DFT results

Crystal  Space group  System  Method  Remark  Result  experiment
Mg3Al2P4  C2/c, #15  -  r²SCAN  -  hole mass (harmonic mean over directions) 0.455 m_e; shear modulus (Hill average) 30.71 GPa; Young's modulus (Hill average) 77.82 GPa; Poisson's ratio (Hill average) 0.267; longitudinal speed of sound in a polycrystal 6.432 km/s  -
XeF2  I4/mmm, #139  -  LDA  -  hole mass (harmonic mean over directions) 1.131 m_e  -
SnO2  Fd-3m  +3% shear strain between [110] and [001]  r²SCAN  doubtful  hole mass (harmonic mean over directions) 3.397 m_e  -
NaRhS2  P-3m1, #164  -  revTPSS  -  hole mass (harmonic mean over directions) 1.358 m_e  -
Cd3Zn3Se5Te  P3m1, #156  (0001) plane strained biaxially by -0.8%  HSE06  doubtful: two programs disagree under PBEsol  hole mass (harmonic mean over directions) 0.331 m_e  -
Mg4Sn3GeN8  P1  -  r²SCAN  -  hole mass (harmonic mean over directions) 0.534 m_e  -
NaHSe  P21/m  -  r²SCAN  doubtful  hole mass (harmonic mean over directions) 0.707 m_e  -
C4H4N8O2  P2_1/c, #14  under uniaxial strain of -1.2% in the [001] direction  r²SCAN  -  hole mass (harmonic mean over directions) 3.245 m_e  -
Al2Se3S2  Cm  -  LDA  -  hole mass (harmonic mean over directions) 2.229 m_e  -
C11H12FIN4O3  P1, #1  -  vdW-DF3-opt1  -  hole mass (harmonic mean over directions) 2.414 m_e  -
CaS2  C2/c, #15  -  r²SCAN  doubtful  hole mass (harmonic mean over directions) 1.146 m_e  -
WS2  P-6m2  -  r2SCAN+rVV10  -  hole mass (harmonic mean over directions) 0.868 m_e  WS2 (single-layer 2H, P63/mmc): hole mass = 0.45 m_e (monolayer, doped, 85 K, ARPES)
ordered AlAs0.8Sb0.2  I-4, #82  under uniaxial strain of +2.25% in the [001] direction  r²SCAN  -  hole mass (harmonic mean over directions) 0.260 m_e; energy relative to the unstrained cell 2.965 meV/atom; uniaxial stress, positive in tension 1.798 GPa  -
Sr3TiSnO7  I4mm, #107  -  PBEsol  -  hole mass (harmonic mean over directions) 1.398 m_e  -
BS  Fmm2, #42  with the lattice vectors of BSe  rev-vdW-DF2  -  hole mass (harmonic mean over directions) 1.049 m_e; median energy of the optical transitions 6.324 eV  unstrained BS (R-3m): hole mass = 0.93 m_e (in the basal plane, 295 K, micro-ARPES)
Ac2HfN2O2  I4/mmm  -  revTPSS  doubtful  hole mass (harmonic mean over directions) 0.353 m_e  -
GaBN2  P3m1, #156  (0001) plane strained biaxially by -1%  SCAN  -  hole mass (harmonic mean over directions) 0.675 m_e; energy relative to the unstrained cell 2.980 meV/atom; mean in-plane stress, positive in tension -5.470 GPa  -
SrZrSbPO8  Cm, #8  with the lattice vectors of SrZrSbAsO8  r²SCAN  doubtful  hole mass (harmonic mean over directions) 4.776 m_e  -
double perovskite Sr2AlNbO6  -  (001) plane strained biaxially by -3%  r²SCAN  doubtful  hole mass (harmonic mean over directions) 1.168 m_e  -
C19H14F6N2  P-1, #2  pressurized to 0.5 GPa  rVV10  doubtful  hole mass (harmonic mean over directions) 4.233 m_e  -
BaScCuSe3  Cmcm, #63  under uniaxial strain of +3% in the [100] direction  PBEsol  -  hole mass (harmonic mean over directions) 0.387 m_e; energy relative to the unstrained cell 5.969 meV/atom; uniaxial stress, positive in tension 2.761 GPa  -
higher manganese silicide Mn4Si7  -  under uniaxial strain of +0.8% in the [001] direction  AM05  -  hole mass (harmonic mean over directions) 1.902 m_e  -
Sr4SO3  P-43m, #215  -  MS-B86bl  doubtful  hole mass (harmonic mean over directions) 3.220 m_e  -
C9H9ClN2O2  P-1, #2  -  LDA  -  hole mass (harmonic mean over directions) 2.627 m_e  -